Calculations on an orthorhombic BaScGeSi(010) slab (Amm2) (film thickness 6.4 Å) with PBE yield a work function Φ of 3.08 eV.
With GFN1-xTB (tight binding), we obtain for SnGe (P63mc) a bulk modulus B of 65 GPa.
Calculations on a chalcopyrite CuGaSe₂(110) slab (film thickness 11.9 Å) with PBE yield a VBM depth below vacuum of 5.11 eV.
With PBEsol, we obtain for the (110) surface of Si2N2O (Cmc21) (18.8 Å film) a surface energy of 1.93 J m-2.
Calculations on a (100) thin film of CoAl (thickness: approx. 8 Å, indexing: ordered cell, substitution: Si for outermost Al) with LDA yield an electronic density of states near the Fermi level (within about 0.2 eV) of 1.096 states/eV per atom, a near-EF spin polarization of -33.98 % and a max. atomic spin moment ms of 0.926 Bohr magnetons.
Calculations on an orthorhombic WTiO₄(100) slab (Pmma) (film thickness 7.9 Å) with LDA yield an electronic density of states near the Fermi level (within about 0.2 eV) of 0.268 states/eV per atom.
With PBE, we obtain for trigonal WVS₂Se₂ (P3m1) an electronic density of states near the Fermi level (within about 0.4 eV) of 0.269 states/eV per atom, a near-EF spin polarization of -24.36 % and a max. atomic spin moment ms of 1.011 Bohr magnetons.
With PBE, we obtain for a trigonal WMoC(112̄0) slab (P3m1) (film thickness 6.1 Å) (remark: doubtful: it includes the strain energy of another functional's geometry) a surface energy of 3.14 J m-2.
Calculations on the neutral N self-interstitial in trigonal InGaN₂ (P3m1) (36-atom simulation cell) with PBEsol+D3 yield a total spin magnetic moment of the cell of 1.074 Bohr magnetons and a max. atomic spin moment ms of 0.200 Bohr magnetons.
With LDA, we obtain for an orthorhombic CdZn₃S₄(010) slab (Amm2) (film thickness 14.0 Å) (remark: doubtful: it includes the strain energy of another functional's geometry) a surface energy of 1.59 J m-2.
With PBEsol, we obtain for a Fe-on-Ti substitution in orthorhombic Pb₂HfTiO₆ (Pmm2) (1-in-4 replacement) an a of 4.050 Å, a unit cell dimension b of 7.887 Å, a length of lattice vector c of 4.174 Å, a ⟨dNN⟩ (dopant site, 5-fold coordination) of 1.938 Å and a change in cell volume per atom of -0.559 %.
With PBE, we obtain for the neutral Pd vacancy in tetragonal Ir₂Pd (I4/mmm) (27-atom simulation cell) an average outward movement of the atoms coordinating the defect site of -0.044 Å and a max. displacement of host atoms of 0.117 Å.
Calculations on Nb substituting for Ta in TaSnSe4 (P-3m1) (16.7% Nb) with vdW-DF (remark: doubtful) yield an electronic density of states near the Fermi level (within about 0.4 eV) of 0.554 states/eV per atom.
Calculations on neutral Li in an interstitial position in tetragonal Al₂SbAs (P4̄m2) (32-atom simulation cell) with PBE yield a max. displacement of host atoms of 0.119 Å.
Calculations on Zn5S3Se2 (I-4m2) with r2SCAN yield an a of 3.891 Å and a length of lattice vector c of 27.46 Å.
Calculations on a MnP-type PdGe(010) slab (Pnma) (film thickness 5.4 Å) with r2SCAN (remark: doubtful: it includes the strain energy of another functional's geometry) yield a surface energy of 1.20 J m-2.
Calculations on an Au-on-Mg substitution (next to 8 Mg) in cubic CaMg₃ (Fm3̄m) (1-in-24 replacement) with PET-OMAD-S (machine-learned potential) yield a substitution energy of -0.77 eV.
In the lab, undoped TiO2 (phase not stated) shows a band gap of 3.0 eV (bulk). Calculations on a F-on-O substitution in cubic TiO₂ (Fd3̄m) (25% F substitution) with PBEsol yield a computed largest eigenvalue gap in the neighborhood of the Fermi level of 3.532 eV and a computed energy gap between occupied and unoccupied states of 0.000 eV.
With PBEsol, we obtain for a Cl-on-O substitution (next to 1 Si and 2 Ti) in orthorhombic TiSiO₄ (Cmmm) (1-in-16 replacement) an a of 6.510 Å, a unit cell dimension b of 6.285 Å, a length of lattice vector c of 2.800 Å, a ⟨dNN⟩ (dopant site, 3-fold coordination) of 2.228 Å and a change in cell volume per atom of 4.747 %.
Calculations on a rhombohedral C(101̄1) slab (R3̄) (4.0 Å layer with hydrogen surface passivation) with r2SCAN+D3(BJ)-ATM yield a conduction band minimum below the vacuum level of 0.76 eV.
Calculations on Ge substituting for P in Al3PSb2 (I-4m2) (1 in 5) with SCAN (remark: doubtful: it includes the strain energy of another functional's geometry) yield a substitution energy of 1.72 eV.
With PBE+D3(BJ), we obtain for monoclinic Sn₃S₂Se₄ (Cm) a mean layer spacing of 5.945 Å.
With LDA, we obtain for a tetragonal Hg₅Se₄Te(100) slab (I4̄m2) (film thickness 6.6 Å) (remark: doubtful: it includes the strain energy of another functional's geometry) a surface energy of 0.31 J m-2.
Calculations on a rhombohedral Fe₃Co₂(0001) slab (R3̄m) (film thickness 8.2 Å) with r2SCAN (remark: doubtful: it includes the strain energy of another functional's geometry) yield a surface energy of 2.91 J m-2.
With optB88-vdW, we obtain for triclinic HfZrBr₃Cl₅ (P1) a formation enthalpy of -2.00 eV per atom.
With PBE+D3(BJ), we obtain for rhombohedral MgZnSe₂ (R3m) a computed largest eigenvalue gap in the neighborhood of the Fermi level of 1.466 eV and a computed energy gap between occupied and unoccupied states of 1.466 eV.
With PBE, we obtain for a Br-on-Se substitution (next to 3 Zr) in trigonal HfZrSe₄ (P3̄m1) (25% Br doping, +1.5% biaxial strain in the (0001) plane) (remark: doubtful) a total spin magnetic moment of the cell of 0.269 Bohr magnetons and a max. atomic spin moment ms of 0.278 Bohr magnetons.
With r2SCAN, we obtain for neutral antisite S on the Cu sublattice in rhombohedral CuCrS₂ (R3m) (28-atom simulation cell) a total spin magnetic moment of the cell of 20 Bohr magnetons and a max. atomic spin moment ms of 3.000 Bohr magnetons.
Calculations on a B2 NiAl(110) slab (film thickness 8.2 Å) with PBEsol yield an electronic density of states near the Fermi level (within about 0.2 eV) of 0.506 states/eV per atom.
Calculations on the neutral Ga self-interstitial in rhombohedral GaBAsSb (R3m) (relative to the pure elements, supercell of 28 atoms) with PBEsol (remark: doubtful: it includes the strain energy of another functional's geometry) yield a formation energy E_f of 3.64 eV.
Calculations on an orthorhombic MoReS₂Te₂(110) slab (Imm2) (film thickness 15.0 Å) with PBEsol yield a surface energy of 0.59 J m-2.
Experiment gives Ga3AlN4 (alloy, P63mc) a band gap of 3.95 eV (film, 106 nm, 300 K, spectroscopic ellipsometry). Calculations on a monoclinic Ga₃AlN₄(010) slab (Cm) (film thickness 6.4 Å) with PBE yield a computed minimum direct band gap of 1.944 eV.